Simulation summary

At the GW (G0W0@r2SCAN) level, BeCd3TeS3 in No. 160 (on the lattice of BeHg3TeS3) shows a computed bandgap energy of 2.21 eV.
According to AM05, FePtNi in I4mm (+0.8% biaxial strain in the (110) plane) has a computed bandgap energy of 0.00 eV.
Experimentally, Cd0.5Zn0.5S0.5Se0.5 (wurtzite, P63mc) has a band gap of 2.43 eV (film, 300 K, optical transmission). At the HISS level, ZnCdSSe in Cm (+1% biaxial strain in the (001) plane) shows a computed bandgap energy of 2.55 eV.
When Ag2ZnGeS4 (I-42m) is measured, the band gap is 2.5 eV (tetragonal). According to HSE06 hybrid DFT, stannite-type Ag2ZnGeS4 has a computed bandgap energy of 1.73 eV.
According to HSE06 hybrid DFT, Al8CoPtNi2 in No. 12 has a computed bandgap energy of 0.00 eV.
At the HSE06 hybrid DFT level, Zr3P4 in R-3m shows a computed bandgap energy of 0.00 eV.
According to TASK, Ga3AlPAs3 in Pmm2 (+3% biaxial strain in the (001) plane) has a computed bandgap energy of 1.60 eV.
In the lab, MnZnTe2 (alloy, F-43m) shows an optical gap of 2.0 eV (UV-vis-NIR absorption edge). According to r2SCAN meta-GGA, MnZnTe2 in No. 115 has a computed bandgap energy of 1.69 eV.
According to HISS, NbPd2Pt in No. 123 has a computed bandgap energy of 0.00 eV.
At the BLYP+D3(BJ)+SOC level, AgCdIrH6 in No. 216 (on the lattice of NaCdIrH6) shows a computed bandgap energy of 2.44 eV.
According to HSE06 hybrid DFT, Hf2TiNbN4 in P3m1 has a computed bandgap energy of 0.00 eV.
As measured, unstrained RhP (phase not stated) has a band gap of 0 eV (a metal, no gap). According to HSE06 hybrid DFT, rhodium monophosphide in No. 62 (on the lattice of CoP) has a computed bandgap energy of 0.00 eV.
When CdZn3Se4 (alloy, F-43m) is measured, the band gap is 2.46 eV (film, 15 K, photoluminescence). According to GW (G0W0@r2SCAN), CdZn3Se4 in Amm2 has a computed bandgap energy of 2.32 eV.
According to HSE06 hybrid DFT, GeSeTe in C2/m has a computed bandgap energy of 0.00 eV.
At the B3LYP level, scheelite-type lead molybdenum oxide (at 9 GPa) shows a computed bandgap energy of 3.84 eV.
At the HSE06 hybrid DFT level, La3Zn2Ga in No. 65 shows a computed bandgap energy of 0.00 eV.
At the HSE06 hybrid DFT level, SrAlInSnO6 in No. 146 shows a computed bandgap energy of 4.47 eV.
At the r2SCAN50 level, alpha-strontium metasilicate in No. 15 shows a computed bandgap energy of 9.65 eV.
Measurements on unstrained ZnSe (wurtzite, P63mc) find a band gap of 2.83 eV (300 K, direct). According to EV93, wurtzite ZnSe in P63mc (+2% uniaxial strain along [1-100]) has a computed bandgap energy of 1.94 eV.
According to DFT (PBEsol), Ga2AlNSb2 in No. 44 has a computed bandgap energy of 0.00 eV.
At the LAK level, Zr2AlN in R3m (on the lattice of Zr2GaN) shows a computed bandgap energy of 0.00 eV.
According to evGW0@r2SCAN, SrGeSeO6 in No. 149 has a computed bandgap energy of 5.93 eV.
At the TPSSh level, Cd3SeTe2 in No. 25 shows a computed bandgap energy of 1.22 eV.
Experiment gives unstrained NbS2 (2H, P63/mmc) a band gap of 0 eV (a metal, no gap). At the MS-B86bl level, 2H-niobium(IV) sulfide (+3% uniaxial strain along [11-20], other dimensions held) shows a computed bandgap energy of 0.00 eV.
According to DD-r2SCANH+SOC, Sr2CdP2 in No. 36 has a computed bandgap energy of 1.91 eV.
At the HSE06 hybrid DFT level, WN2 in P-6m2 shows a computed bandgap energy of 1.68 eV.
According to HSE06 hybrid DFT, Ti2W in No. 139 (+3% biaxial strain in the (001) plane) has a computed bandgap energy of 0.00 eV.
At the DD-RSH-CAM level, TlBiSTe in R3m (on the lattice of KBiSTe) shows a computed bandgap energy of 0.92 eV.
At the DFT-LDA level, Cu3AuZn4 in No. 123 (on the lattice of Pt3AuZn4) shows a computed bandgap energy of 0.00 eV.
At the HSE06 hybrid DFT level, ZrTa2W in No. 123 shows a computed bandgap energy of 0.00 eV.
At the CAM-B3LYP level, boron monoselenide in No. 164 shows a computed bandgap energy of 5.87 eV.
At the HSE06 hybrid DFT level, BaAgIBr2 in No. 12 shows a computed bandgap energy of 3.80 eV.